Formula; Symmetry; Case; Functional; Result; measured
BaSe7O15; Pm; -; r2SCAN+rVV10; magnetic moment 0.00 μB/atom; -
NiRe2O8; C2/m; -; PBEsol+DMFT at 600 K, paramagnetic; "largest single-axis instantaneous local moment from dynamical mean-field theory 1.89 μB; DMFT long-time local moment along one axis in the paramagnetic state, maximum over sites 1.8 μB; paramagnetic bandgap E_g calculated with DMFT 3.4 eV"; -
EuWO4Cl; C2/m; -; r²SCAN; V/N 18.4 A^3/atom; -
hauerite (MnS2); Pa-3; -; HSE; calculated electronic band gap 2.21 eV; band gap 2.0 eV (approximate value quoted from Zhou et al.)
K2Ag2SiS4; Ibam; -; r2SCAN+rVV10; calculated electronic band gap 2.14 eV; -
NaBC2O6; C2; -; HSE; calculated electronic band gap 7.68 eV; -
RhTeBr; P3m1; -; r2SCAN+rVV10; "crystal density 6.83 g cm⁻³; decomposition energy ΔE_d (compound minus competing phases) -33 meV per atom; atomisation energy per atom 3.80 eV atom⁻¹"; -
CsMnFeP2; Cmme; -; r2SCAN+rVV10; magnetic moment 0.00 μB/atom; -
GdRe4GeSi; P2/m; -; r²SCAN; bulk elastic modulus 242 GPa; -
RbPaS3; Cmcm; -; HSE; calculated electronic band gap 2.55 eV; -
Mg2Ni6B; P4/mmm; -; r²SCAN; E_f -0.20 eV atom⁻¹; -
CaAgSb; Pnma; -; r2SCAN+rVV10; E_f -0.80 eV atom⁻¹; -
CuCrSnSe4; Imma; -; r²SCAN; V/N 22.1 A^3/atom; -
Sr2Eu2P2O; I4/mmm; -; r2SCAN+rVV10; E_f -1.85 eV atom⁻¹; -
NaBaZn3As3; P4/nmm; -; r²SCAN; V/N 22.0 A^3/atom; -
Rb2PoBr6; Fm-3m; compare: elements; RPBE; "V_0 (RPBE) 44.95 A^3/atom; RPBE enthalpy of formation ΔH_f at 0 K -1.125 eV atom⁻¹"; -
YCuBr4; I41/a; -; r2SCAN+rVV10; E_f -1.48 eV atom⁻¹; -
SmRhO3; Pnma; -; GGA-PBE; "crystal density 8.25 g cm⁻³; decomposition energy ΔE_d (compound minus competing phases) -24 meV per atom"; -
UO3; P63/mmc; spin polarization neglected; r2SCAN+U; crystal density 10.91 g cm⁻³; UO3 (orthorhombic): density 7.29 g/cm³
N2O4; P-1; -; r2SCAN+rVV10; "shear modulus 6 GPa; E 15 GPa"; -
K4Li2Cd2S5; I-4m2; -; r2SCAN+rVV10; calculated electronic band gap 2.07 eV; -
NbNiB2; Pnma; spin polarization neglected; GGA-PBE; "crystal density 7.20 g cm⁻³; atomisation energy per atom 6.39 eV atom⁻¹; DOS at E_F 0.37 per eV per atom"; -
Mg3Fe2SnS8; R-3m; -; r²SCAN; magnetic moment 0.00 μB/atom; -
NaCa2GdTe4; I4/mmm; -; r2SCAN+rVV10; calculated lowest direct bandgap 1.61 eV; -